HSE06 run on HfRhAgSn (F-43m, #216) finished: cell volume per atom = 18 Å3/atom
r2SCAN run on cuprite Cu2O, +2.25% [110]/[001] shear strain finished: CBM effective mass = 0.94 m_e; vs experiment: unstrained Cu2O (Pn-3m): electron mass 0.99 m_e
rSCAN run on Ge2H12Al2N2 (P21/c, #14) (remark: doubtful: it includes the strain energy of another functional's geometry) finished: formation energy = -0.1 eV per atom
PET-MAD-S 1.6 (machine-learned potential) run on Hf3ZrC2 (R-3m, #166) finished: C44 = 36.68 GPa, Poisson's ratio (Voigt–Reuss–Hill average) = 0.243, polycrystalline P-wave velocity = 4.234 km s⁻¹, transverse wave speed cT in a polycrystalline solid = 2.467 km s⁻¹, Debye temperature from elastic constants = 319.1 K
HISS run on C18H10Cl2O2S2 (P-1, #2), uniaxially strained by -3.6% along [100], zero transverse strain finished: theoretical smallest valence-to-conduction band gap at the same k-point = 2.209 eV; vs experiment: unstrained C18H10Cl2O2S2 (P-1): optical gap 2.08 eV (295 K, optical spectroscopy)
PET-OMat-S (machine-learned potential) run on ZnCu2Al2Se6 (P1, #1) finished: lowest optical-branch frequency at the BZ center (negative for an imaginary mode) = 50.41 cm-1
TASK run on Hg2Cd4S3Se3 (P3m1, #156) finished: mh* (harmonic average over directions) = 0.305 m_e
vdW-DF3-opt2 run on SrAuAs (P63/mmc, #194), same cell size and shape as SrAuP finished: C44 = 35.55 GPa, Poisson's ratio (Voigt–Reuss–Hill average) = 0.289, polycrystalline P-wave velocity = 4.060 km s⁻¹, transverse wave speed cT in a polycrystalline solid = 2.210 km s⁻¹, Debye temperature from elastic constants = 258.5 K
r2SCAN+D3(BJ) run on C8H9NOS (P-1, #2) finished: cell volume per atom = 10 Å3/atom; vs experiment: volume 10.35 Å³/atom (223 K, diffraction)
evGW@r2SCAN run on POCl3 (Pmn21, #31), 3 GPa finished: theoretical bandgap = 9.0 eV
MACE-MPA-0 (machine-learned potential) run on YCoRuGe2 (I-4m2, #119) finished: formation energy = -0.6 eV per atom
r2SCAN run on Au2In (C2/m) finished: DOS near EF (about ±0.2 eV) = 0.253 states/eV per atom